Simulation summary

double perovskite Ba₂LuTaO₆ by HSE06 -> enthalpy of formation -3.29 eV atom⁻¹
VMo4SiB2 [I4/mcm] by r2SCAN -> enthalpy of formation -0.57 eV atom⁻¹
CaCdSn [F-43m, no. 216] by r2SCAN -> enthalpy of formation -0.49 eV atom⁻¹
NaRh₂GaP [Cmcm, no. 63] by r²SCAN+rVV10 -> enthalpy of formation -0.68 eV atom⁻¹
TiMoAl [P63/mmc] by r2SCAN -> enthalpy of formation -0.30 eV atom⁻¹
herbertsmithite (Cu₃Zn(OH)₆Cl₂) by r²SCAN+rVV10 -> enthalpy of formation -1.06 eV atom⁻¹
Fe₂ZnAl₅ [Pnnm, no. 58] by r2SCAN -> enthalpy of formation -0.14 eV atom⁻¹
Mn₃CuAl₄ [I4/mmm, no. 139] by r2SCAN -> enthalpy of formation -0.28 eV atom⁻¹
Lu₂CuRuO₆ [P2₁/c, no. 14] by r2SCAN -> enthalpy of formation -2.41 eV atom⁻¹
CaTaBO₅ [C2/c, no. 15] by r2SCAN -> enthalpy of formation -3.04 eV atom⁻¹
CrMnP [P-62m, no. 189] by PBE -> enthalpy of formation -0.43 eV atom⁻¹
KCuMnSe₂ [Cccm, no. 66] by r2SCAN -> enthalpy of formation -0.94 eV atom⁻¹
CeNi₂B₂C [I4/mmm, no. 139] by r2SCAN -> enthalpy of formation -0.51 eV atom⁻¹
PrHg₄Zn₂ [I4/mmm, no. 139] by r2SCAN -> enthalpy of formation -0.17 eV atom⁻¹
Y₂S₃ [Pnma, no. 62] by HSE06 -> enthalpy of formation -2.32 eV atom⁻¹ [measured: Y2S3 (P21/m): formation enthalpy = -1180 kJ/mol, or -2.446 eV/atom (298 K)]
Mg₂MnMoO₆ [R3, no. 146] by r2SCAN -> enthalpy of formation -2.42 eV atom⁻¹
Pr₂BeSi₂B₃ [Cmmm, no. 65] by PBE -> enthalpy of formation -0.57 eV atom⁻¹
Nb₂N [P-3m1, no. 164] by r²SCAN+rVV10 -> enthalpy of formation -0.97 eV atom⁻¹ [measured: Nb2N (hexagonal, P63/mmc): formation enthalpy = -253.3 kJ/mol]
YF₃ [Cmcm, no. 63] by PBE -> enthalpy of formation -4.08 eV atom⁻¹ [measured: YF3 (Pnma): formation enthalpy = -1718 kJ/mol (at 298 K)]
Ti7O10 [Cm] by r²SCAN+U -> enthalpy of formation -2.99 eV atom⁻¹
Cs₄TlIBr₄ [I4/m, no. 87] by PBE -> enthalpy of formation -1.57 eV atom⁻¹
CsCr₃O₈ [P-3m1, no. 164] by PBE+U -> enthalpy of formation -2.02 eV atom⁻¹
SrLa₃ZnNiO₈ [Cm, no. 8] by r²SCAN+U -> enthalpy of formation -2.92 eV atom⁻¹
Cs₂CdNiF₆ [Fm-3m, no. 225] by r²SCAN+U -> enthalpy of formation -2.67 eV atom⁻¹